Simulation summary

RbICl2 (R-3m, no. 166) by LDA (remark: without LO-TO splitting) => highest optical phonon frequency at Γ 271 1/cm
Li2RbH3 (Immm, no. 71) by r2SCAN => heat of formation -0.37 eV per atom
CaRuRhAs2 (I-4m2) by r2SCAN => D(E) averaged from about 0.2 eV below to about 0.2 eV above EF 0.359 states/eV per atom, direction-averaged ωp 4.011 eV, intraband plasma energy for polarisation parallel to the basal plane 3.946 eV, intraband plasma energy for polarisation parallel to the c axis 4.139 eV, orientationally averaged ρλ figure of merit 17.43 10⁻¹⁶ Ω m², ρλ perpendicular to the c-axis 18.19 10⁻¹⁶ Ω m²
Pd2W (Immm, no. 71) by HSE06 => bulk modulus B0 268 GPa
FeBiO3 (Pm, no. 6) by HSE06 (remark: not the ground state) => cell volume per atom 13.8 Å³ per atom; vs experiment: FeBiO3 (R3c): volume = 12.48 Å³/atom (diffraction)
Pd4TaMg3 (P4/mmm, no. 123) by PBEsol => lowest optical phonon frequency at Γ (imaginary shown as negative) 59.69 1/cm, ab-plane electron-phonon resistivity at room temperature 14.61 μΩ-cm, c-axis electron-phonon resistivity at room temperature 11.06 μΩ-cm, electron-phonon coupling constant λ 0.398, electronic mean free path ℓ at room temperature 12.85 nm
In2Au2La (I4/mmm, no. 139) by r2SCAN => D(E) averaged from about 0.2 eV below to about 0.2 eV above EF 0.501 states/eV per atom, direction-averaged ωp 5.260 eV, intraband plasma energy for polarisation parallel to the basal plane 5.681 eV, intraband plasma energy for polarisation parallel to the c axis 4.296 eV, orientationally averaged ρλ figure of merit 13.59 10⁻¹⁶ Ω m², ρλ perpendicular to the c-axis 11.65 10⁻¹⁶ Ω m²
GdOH (P4/nmm, no. 129) by HSE06 (remark: without LO-TO splitting) => highest optical phonon frequency at Γ 1229 1/cm
BiBaAs (P2_1/m, no. 11) by PBEsol (remark: doubtful) => D(E) averaged from about 0.2 eV below to about 0.2 eV above EF 0.363 states/eV per atom
Sc3SnO (Pm-3m) by rMS-RPBEl => D(E) averaged from about 0.4 eV below to about 0.4 eV above EF 0.973 states/eV per atom
Nb3TiC4 (Pm-3m, no. 221) by SevenNet-0 (machine-learned potential) => lowest optical phonon frequency at Γ (imaginary shown as negative) 112.0 1/cm
ordered Sn0.5Ge0.5O2 (Pmmm, no. 47) by DD-r2SCANH => computed minimum direct band gap 3.917 eV
CsRbPdH4 (Pmmm) by r2SCAN => conduction-band effective mass 0.36 m_0
V3AgCu (I4mm) by PBEsol => C33 224.8 GPa, C44 63.37 GPa, direction-averaged ωp 3.919 eV, intraband plasma energy for polarisation parallel to the basal plane 4.138 eV, intraband plasma energy for polarisation parallel to the c axis 3.438 eV, orientationally averaged ρλ figure of merit 10.10 10⁻¹⁶ Ω m²
NaSrGaF6 (P312) by PBEsol => bulk modulus B0 57 GPa
ordered AlP0.8As0.2 (Imm2, no. 44), 2 GPa by HSE06 => computed minimum direct band gap 2.085 eV
Sn7Pd5 (I4mm, no. 107), uniaxial [100] strain of -1.5% by PET-OMat-S (machine-learned potential) => lowest optical phonon frequency at Γ (imaginary shown as negative) 51.81 1/cm
orthorhombic GeS (Pnma), -1.6% uniaxial strain along [001] by r2SCAN+rVV10 => longest center-to-vertex distance in the S coordination polyhedron 2.436 Å, mean transverse strain ε_trans 0.349 %
GaNiPt2 (P4/mmm, no. 123), strained +6.75% in shear between [001] and [100] by MACE-MPA-0 (machine-learned potential) => lowest optical phonon frequency at Γ (imaginary shown as negative) 76.34 1/cm
CuPd2Fe (P4/mmm, no. 123), uniaxial [001] strain of +1.5% by PBEsol => lowest optical phonon frequency at Γ (imaginary shown as negative) 107.1 1/cm
AgNiMg2 (P4/mmm, no. 123) by LDA => D(E) averaged from about 0.2 eV below to about 0.2 eV above EF 0.434 states/eV per atom, mean carrier speed at the Fermi energy 6.836 10⁵ m/s
zinc-blende MgSe (F-43m), -1.2% biaxial strain in the (111) plane by TM => E_strained − E_unstrained 2.084 meV atom⁻¹, ⟨σ∥⟩ (tension positive) -1.073 GPa
Hf3Se2Te4 (P-3m1) by rVV10 => crystallographic density Dx 7.558 g/cc, ⟨dNN⟩ 2.848 Å, cell length a 3.925 Å, unit cell dimension c 19.83 Å, average of the 6 shortest interatomic distances from the Hf site 2.848 Å
GaZnAgSr (R3m, no. 160) by r2SCAN (remark: without LO-TO splitting) => highest optical phonon frequency at Γ 186 1/cm